Mn2As (P4/nmm): theory against experiment

### Lattice constant c
| source | value | notes |
|---|---|---|
| DFT (r2SCAN) | 6.526 Å | calculated |
| DFT (PBEsol) | 6.246 Å | calculated |
| expt. | 6.278 Å | Cu2Sb type |

### Volume
| source | value | notes |
|---|---|---|
| PET-OMat-S (machine-learned potential) | 13.86 Å³/atom | calculated |
| MACE-MPA-0 (machine-learned potential) | 13.94 Å³/atom | calculated |
| AM05 | 13 Å³/atom | calculated |
| DFT (PBEsol) | 13.09 Å³/atom | calculated |
| MS-B86bl | 13.54 Å³/atom | calculated |
| r2SCAN+rVV10 | 15.09 Å³/atom | calculated |
| SevenNet-l3i5 (machine-learned potential) | 13.79 Å³/atom | calculated |
| DFT (r2SCAN) | 15.69 Å³/atom | calculated |
| hybrid DFT (HSE06) | 17.77 Å³/atom | calculated |
| expt. | 14.86 Å³/atom | diffraction |

### Lattice constant a
| source | value | notes |
|---|---|---|
| DFT (PBEsol) | 3.547 Å | calculated |
| DFT (r2SCAN) | 3.796 Å | calculated |
| expt. | 3.769 Å | - |
| expt. | 3.77 Å | C38 type |
| expt. | 3.76 Å | Cu2Sb type |